First-principles data

| Compound | Symmetry | Case | Functional | Remark | Calculated VBM–CBM gap [eV] | observed |
|---|---|---|---|---|---|---|
| monoclinic Zr₂NiGe₂ (zirconium nickel germanide) | C2/m, #12 | (001) facet, 8.5 Å film | HSE06 | - | 0.00 | - |
| cubic Ag-Cu-Sn compound AgCuSn | F4̄3m, #216 | (110) facet, 4.3 Å film | HSE06 | - | 0.00 | - |
| BaLaNO | R3m | (11-20) surface, 9.4 Å film | HSE06 | - | 1.55 | - |
| tetragonal K₂TlVSe₄ (potassium thallium vanadium selenide) | I4̄2m, #121 | (001) facet, 7.6 Å film | r²SCAN | - | 1.66 | - |
| Ba3Se2Po | P-3m1 | (10-10) surface, 12.3 Å film | PBEsol | - | 1.11 | - |
| tetragonal FrCuF₃ (francium copper fluoride) | I4/mcm, #140 | (100) facet, 9.9 Å film | vdW-DF2 | - | 0.00 | - |
| triclinic ordered Hf₀.₅Zr₀.₅Si₂ | P1̄, #2 | - | WC | - | 0.00 | - |
| W4Mo2C3 | Cm | (010) surface, 13.5 Å film | HSE06 | - | 0.00 | - |
| rhombohedral Ba-Pd-Ga-Al compound Ba₂Pd₆GaAl | R3̄, #148 | (112̄0) facet, 13.3 Å film | PBEsol | - | 0.00 | - |
| orthorhombic InGaPAs | Pmm2, #25 | (010) facet, 6.1 Å film | HISS | - | 0.84 | - |
| monoclinic CoCrS₂Br₂ | P2₁/m, #11 | sheet, 2 layers | HSE03 | - | 1.50 | - |
| monoclinic Rb₃RhClF₅ | Cm, #8 | - | r²SCAN | - | 2.46 | - |
| hexagonal Sr₃AuIn₃Ge₂ (strontium gold indium germanide) | P6̄2m, #189 | (101̄0) facet, 6.5 Å film | HSE06 | - | 0.00 | - |
| Al9Ni4Pt2 | R3 | - | HSE12 | - | 0.00 | - |
| tetragonal SnPb₇S₂Se₄Te₂ | I4/mmm, #139 | - | r²SCAN | - | 0.28 | - |
| RhNi | I41/amd | (100) surface, 7.2 Å film | HSEsol | - | 0.00 | - |
| hexagonal potassium fluoride (KF) | P6₃/mmc, #194 | - | HSE06 | - | 7.68 | KF (Fm-3m): band gap = 10.9 eV |
| Ti3Re8Al | P3m1 | - | PBEsol | - | 0.00 | - |
| hexagonal Ba-Ti-Bi compound BaTiBi₃ | P6₃/mmc, #194 | (101̄0) facet, 13.0 Å film | r²SCAN | - | 0.00 | - |
| trigonal SbTeBr | P3m1, #156 | sheet, 1 layer | N12 | - | 1.38 | - |
| EuFCl | P4/nmm | (100) surface, 6.0 Å film | HSEsol | - | 2.56 | - |
| hexagonal MgCuP (magnesium copper phosphide) | P6₃mc, #186 | (112̄0) facet, 11.8 Å film | sX-LDA | doubtful: the cells may differ in a second way, such as a distortion that only some of them made, so their differences needn't come from the stated change | 0.92 | - |
| orthorhombic Ta-Nb-Ni-Cu compound TaNb₃Ni₈Cu₄ | Fmm2, #42 | - | r²SCAN | - | 0.00 | - |
| CaRuO3 | Pnma | - | MS-PBEl | - | 0.00 | band gap = 0 eV (a metal, no gap) |
| tetragonal YCoSb₂ (yttrium cobalt antimonide) | P4/nmm, #129 | (100) facet, 8.5 Å film | PBEsol | - | 0.00 | - |
| tetragonal ordered AlP₀.₈Sb₀.₂ | I4̄, #82 | (100) facet, 17.7 Å film | HISS+SOC | - | 1.45 | - |
| guanajuatite (bismuth triselenide) | - | - | r²SCANh | - | 1.65 | Bi2Se3 (tetradymite type, R-3m): band gap = 0.28 eV |
| monoclinic TaSnSSe₃ | Pm, #6 | sheet, 4 layers | r²SCAN+D3(BJ) | - | 0.00 | - |
| orthorhombic BaMgSi (barium magnesium silicide) | Pnma, #62 | - | HSE06 | - | 0.41 | - |
| trigonal Y-Pd-Zn compound Y₃Pd₂Zn | P3̄m1, #164 | (101̄0) facet, 8.5 Å film | PBEsol | - | 0.00 | - |
| monoclinic Ba-Sr-Ca compound Ba₂Sr₆Ca | C2/m, #12 | (100) facet, 6.2 Å film | HSE06 | - | 0.00 | - |
| monoclinic CaP₄ (calcium phosphide) | P2₁/c, #14 | (010) facet, 12.9 Å film | HISS | - | 1.61 | - |